We ran GGA-PBEsol on GaAl5P3As3 [P3m1] (+2% biaxial strain in the (0001) plane) (remark: without LO-TO splitting) and found that its highest phonon wavenumber at q = 0 (without LO–TO splitting) is 447 cm-1.
We ran GGA-PBE on YTaO4 [Cmmm] and found that its reciprocal of the direction-averaged inverse hole effective mass is 2.426 m0, its Voigt–Reuss–Hill shear modulus is 78.52 GPa, its Hill Young's modulus EH is 204.4 GPa, its Hill-averaged Poisson ratio is 0.302 and its polycrystalline P-wave velocity is 6.364 km s⁻¹. As measured, YTaO4 (P2/c) has a Young's modulus of 182 GPa (film, nanoindentation).
When α-Zr [P63/mmc] (-1.2% biaxial strain in the (0001) plane) is calculated with r²SCAN, the softest optical mode frequency at q = 0 (negative if unstable) is 86.58 cm-1.
When GeWS2Te2 [P3m1, trigonal] (on the lattice of SnWS2Te2) is calculated with rev-vdW-DF2, the N(E) within ~0.2 eV of EF is 0.657 states/eV per atom.
We ran GGA-PBEsol on Cd3ZnTe2Se2 [Amm2, orthorhombic] and found that its reciprocal of the direction-averaged inverse hole effective mass is 0.124 m0.
When KNbSe3 [R3m, rhombohedral] is calculated with GGA-PBE (remark: doubtful: the cell is unstable against strain in DFT), the single-crystal elastic constant C11 is 60.84 GPa, the single-crystal elastic constant C12 is 32.48 GPa, the single-crystal elastic constant C13 is 21.41 GPa, the single-crystal elastic constant C33 is 50.81 GPa and the single-crystal elastic constant C44 is -7.03 GPa.
When HfSiO4 [F-43m, cubic] (-0.8% biaxial strain in the (001) plane) is calculated with GGA-PBEsol, the volume per atom is 23.0 Å^3/atom. Measurements on unstrained HfSiO4 (I41/amd) find a volume of 10.73 Å³/atom (diffraction).
We ran GGA-PBEsol on Be3ZnSe4 [R3m, rhombohedral] (on the lattice of Be3ZnS4) (remark: without LO-TO splitting) and found that its highest phonon wavenumber at q = 0 (without LO–TO splitting) is 669 cm-1.
We ran GGA-PBEsol on ordered Hf0.75Zr0.25O2 [Pmm2, orthorhombic] (-1.6% biaxial strain in the (001) plane) and found that its theoretical direct gap Eg,dir is 4.430 eV.
We ran GW (G0W0@PBE) on tetragonal PbTiO3 [P4mm] (-1.2% biaxial strain in the (100) plane) and found that its theoretical direct gap Eg,dir is 4.343 eV.
We ran revPBE on Ga6P5As [P3m1, trigonal] (+1% biaxial strain in the (0001) plane) and found that its energy relative to the unstrained structure is 2.154 meV atom⁻¹ and its mean biaxial stress (tension positive) is 1.539 GPa.
When Sr3ReH7 [P63/mmc] (-3% uniaxial strain along [0001]) is calculated with GGA-PBEsol, the energy relative to the unstrained structure is 4.571 meV atom⁻¹ and the σ_uniaxial (tensile > 0) is -3.033 GPa.
We ran SevenNet-l3i5 (machine-learned potential) on Ba2ZrRuO6 [Fm-3m, cubic] and found that its Voigt–Reuss–Hill shear modulus is 77.76 GPa, its Hill Young's modulus EH is 200.0 GPa, its single-crystal elastic constant C11 is 283.8 GPa, its single-crystal elastic constant C12 is 91.93 GPa, its single-crystal elastic constant C44 is 67.54 GPa and its Hill-averaged Poisson ratio is 0.286.
We ran GFN1-xTB (tight binding) on AuB3P3 [Pm, monoclinic] and found that its volume per atom is 17.2 Å^3/atom.
When Y2GeSiO7 [Cm, monoclinic] (+2% uniaxial strain along [001]) is calculated with GGA-PBEsol, the theoretical band gap is 4.46 eV.
When GeBiSbTe4 [R3m, rhombohedral] (+0.8% biaxial strain in the (0001) plane) is calculated with LDA, the N(E) within ~0.2 eV of EF is 0.180 states/eV per atom.
We ran r²SCAN+D3(BJ) on Ga2S2Te [I4_1md, tetragonal] and found that its theoretical band gap is 2.46 eV.
We ran GGA-PBE on ErCo6Ge6 [P6/mmm, hexagonal] and found that its formation energy is -0.34 eV/atom.
We ran r²SCAN on LiCo2F6 [P4_2nm, tetragonal] and found that its highest spin moment of any atom is 3.140 μB.
We ran r²SCAN+rVV10 on WCrO6 [Pm, monoclinic] and found that its formation energy is -1.91 eV/atom.
We ran GGA-PBEsol on InGaAl2O6 [Cm, monoclinic] and found that its reciprocal of the direction-averaged inverse hole effective mass is 4.094 m0, its Voigt–Reuss–Hill shear modulus is 44.08 GPa, its Hill Young's modulus EH is 119.8 GPa, its Hill-averaged Poisson ratio is 0.359 and its polycrystalline P-wave velocity is 6.234 km s⁻¹.
When Na2SeO [P31m, trigonal] is calculated with GGA-PBE, the D_calc is 2.899 g/cm3, the mean NN distance is 2.108 angstrom, the lattice parameter a is 7.515 angstrom, the cell parameter along the c axis is 4.952 angstrom and the average first-shell bond length around the Se site is 1.877 angstrom.
When a 2D sheet of ZrTiSnSe6 is calculated with HSE06, the theoretical direct gap Eg,dir is 1.190 eV.
We ran mBJ on cuprite (Cu2O) (+2.4% biaxial strain in the (001) plane) and found that its theoretical band gap is 0.72 eV. When unstrained Cu2O (Pn-3m) is measured, the band gap is 2.0 eV (0 K).